Calculated properties

## Lu₃Sc₅Se (No. 189)
PET-OMat-S (machine-learned potential) results
arithmetic mean of the Voigt and Reuss shear moduli: 29.72 GPa
Hill-averaged Young's modulus: 74.80 GPa
single-crystal elastic constant C11: 86.04 GPa
single-crystal elastic constant C12: 33.95 GPa
single-crystal elastic constant C13: 35.36 GPa
single-crystal elastic constant C33: 83.03 GPa

## Fe3WSb4 (P2/m)
SCAN results
remark: doubtful: it includes the strain energy of another functional's geometry
enthalpy of formation: 0.25 eV/atom

## Sb2Te3 (Pnma), +3% biaxial strain in the (100) plane
PET-OMat-S+D3(BJ) (machine-learned potential) results
elastic strain energy: 9.727 meV atom⁻¹
mean in-plane stress σ∥ (positive = tensile): 1.538 GPa

## fluorite-type nickel disilicide, at 4 GPa
GFN1-xTB (tight binding) results
average volume per atom: 14.4 Å³ per atom
measured: NiSi2 (Fm-3m) at ambient pressure: volume = 13.17 Å³/atom (diffraction)

## ordered MgZr₀.₅Ti₀.₅O₃ (No. 99)
PBEsol results
average volume per atom: 13.1 Å³ per atom

## MoZrS₄ (No. 65)
PBEsol results
enthalpy of formation: -0.94 eV/atom

## Zr₂CN (No. 166)
WC results
electronic DOS in a window of about ±0.2 eV centered on the Fermi energy: 0.257 states/eV per atom
avg. Fermi velocity vF: 8.037 10⁵ m/s

## C11b Cr₂Al, uniaxial [110] strain of +2%
SCAN results
electronic DOS in a window of about ±0.2 eV centered on the Fermi energy: 0.778 states/eV per atom
avg. Fermi velocity vF: 3.008 10⁵ m/s

## Ag₂ZnIn₂S₅ (No. 156), (0001)-plane biaxial strain: +3%
PBE+D3(BJ) results
electronic DOS in a window of about ±0.4 eV centered on the Fermi energy: 0.338 states/eV per atom
elastic strain energy: 9.766 meV atom⁻¹
mean in-plane stress σ∥ (positive = tensile): 2.033 GPa

## Li₂SrMgP₂O₈ (No. 147)
PBE results
calculated electronic band gap: 5.71 eV

## LiPb (No. 123)
r2SCAN results
isotropic aggregate VP: 2.595 km/s
aggregate shear-wave velocity VS: 1.309 km/s
elastic Debye temperature θD: 155.4 K

## ordered Sn₀.₂₅Ge₀.₇₅ (No. 160), under +1.5% shear between [0001] and [11̄00]
PET-OMat-S (machine-learned potential) results
elastic strain energy: 0.442 meV atom⁻¹
shearing stress (τ): 0.377 GPa

## SnSeN₂S (No. 119), uniaxial [110] strain of -1%
WC results
average volume per atom: 16.1 Å³ per atom

## MnCoPdNi (No. 47)
LDA results
electronic DOS in a window of about ±0.2 eV centered on the Fermi energy: 1.429 states/eV per atom
degree of spin polarisation around EF: 0.72 %
maximum spin magnetic moment on a single atom: 2.886 μ_B

## ordered AlP₀.₅As₀.₅ (No. 160)
LDA results
harmonic mean of the directional hole effective masses: 0.277 m_e

## ordered VS₁.₅Te₀.₅ (No. 156)
optB88-vdW results
remark: doubtful: it includes the strain energy of another functional's geometry
enthalpy of formation: -0.85 eV/atom